DFT results

1. Lu3FeSb (P4/mmm), on the lattice of La3FeSb: DFT (r2SCAN) lowest zone-center optical phonon frequency (negative if imaginary) -32.08 1/cm
2. high-temperature hexagonal BaAl2O4, -1.5% axial strain in the [1-100] direction: hybrid DFT (HSE06) calculated E_g (direct) 5.798 eV, strain energy per atom 1.236 meV per atom, uniaxial normal stress (compression negative) -1.776 GPa [measured: BaAl2O4 (P63): optical gap 6.5 eV (roughly, at 10 K, by ultraviolet excitation spectroscopy, on a powder)]
3. double perovskite MgLa2GeO6: mTASK calculated band gap 6.1 eV
4. orthorhombic AgGaSe2 (Pmn2_1): PET-OMAD-S (machine-learned potential) energy relative to the I-42d phase 72.42 meV per atom
5. monoclinic La5Nb2O12 (C2/m): DFT (r2SCAN) heat of formation -3.5 eV per atom
6. orthorhombic Al4P2AsSb (Amm2), (001) biaxial strain, ε = -0.75%: DFT (r2SCAN) mean atomic volume 23 Å³/atom
7. Fe3Al2Ge (P-3m1), on the lattice of Fe3Al2Si: DFT-LDA magnetization M 0.2 μB per atom
8. cubic MgYCu2 (Fm-3m): WC electronic density of states near the Fermi level (within about 0.2 eV) 0.790 states/eV per atom, Fermi-surface average of v_F 4.609 10⁵ m/s
9. RbCsAg2Au2P2 (C2): DFT (r2SCAN) heat of formation -0.4 eV per atom
10. cubic TiAuIn (F-43m): TASK reciprocal of the direction-averaged inverse hole effective mass 0.513 mₑ
11. Y2Cu3Zn (Cm): optPBE-vdW calculated band gap 0.0 eV
12. tetragonal CaTi2Ir2 (I4/mmm): DFT (PBEsol) (remark: without LO-TO splitting) highest Γ-point phonon frequency 300 1/cm